Computed values

Q: What does r²SCAN give for CsPaO3 (Fd-3m, #227)?
A: The magnetic moment per atom is 0.0 μ_B/atom.

Q: What does r2SCAN+rVV10 give for Na3TaSe4 (P21, #4)?
A: The mean atomic volume is 27 Å3/atom.

Task: estimate the r²SCAN result for Zr3Pd2CuGa3 (P-62m, #189).
Answer: mean atomic volume 17 Å3/atom

Q: What does r2SCAN+U give for LiMnPO4 (Cmcm)?
A: The crystal density is 3.56 g/cm3.
In experiments on LiMnPO4 (lithiophyllite, Pnma), the density is 3.542 g/cm³ (X-ray cell).

Q: What does GGA-PBE give for RbLi4Br5 (P21, #4)?
A: The ΔH_f is -1.6 eV per atom.

Task: estimate the r²SCAN result for NaTaO3 (Fd-3m).
Answer: computed minimum vertical gap between the valence and conduction bands 3.59 eV
Experiment gives NaTaO3 (perovskite, Pnma) a band gap of 4.0 eV (approximate).

Q: What does r²SCAN give for RbZn4TlSb4 (C2) (no spin)?
A: The crystal density is 6.43 g/cm3, the energy of cohesion is 2.06 eV per atom and the N(E_F) is 0.46 per eV per atom.

Task: estimate the DD-r2SCANH with spin-orbit coupling result for Cs2AgNbS4 (Fddd).
Answer: DD-r2SCANH minimum direct gap minus fundamental gap 0.17 eV

Q: What does r2SCAN+U give for Sr3CoFeO7 (I4mm, #107) (remark: the magnetic order is undecided)?
A: The highest magnetic moment on any atom is 3.50 μB, the saturation magnetic polarisation J_s is 0.55 T, the absolute spin polarisation at the Fermi level is 100 % and the energy by which FM order is favored over the best competing order is 1 meV per magnetic atom.

Task: estimate the r²SCAN result for LaIr2Be2 (I4/mmm).
Answer: crystal density 10.75 g/cm3, energy of cohesion 5.83 eV per atom and N(E_F) 0.38 per eV per atom

Q: What does r2SCAN+rVV10 give for FeBr2 (R-3m)?
A: The crystal density is 4.77 g/cm3 and the energy of cohesion is 3.33 eV per atom.
In experiments on FeBr2 (C6, P-3m1), the density is 4.636 g/cm³. In experiments on FeBr2 (P-3m1), the cohesive energy is 3.09 eV per atom (heats of formation).

Q: What does r2SCAN+U give for Y2FeSnO7 (C2/m)?
A: The magnetic moment per atom is 0.4 μ_B/atom.

Q: What does GGA-PBE give for Nb2N3 (Pnma, #62)?
A: The bulk modulus K is 305 GPa.
Experiment gives it a bulk modulus of 300 GPa (compression in a diamond anvil cell).

Q: What does HSEsol give for K2AgI3 (Pnma, #62)?
A: The computed E_gap is 3.6 eV.

Q: What does r2SCAN+rVV10 give for Hg3AsSeBr (P3, #143)?
A: The crystal density is 7.86 g/cm3, the E_compound − E_competing phases is 44 meV per atom and the energy of cohesion is 1.80 eV per atom.

Task: estimate the r²SCAN result for AgMo6S8 (R-3, #148).
Answer: ΔH_f -0.8 eV per atom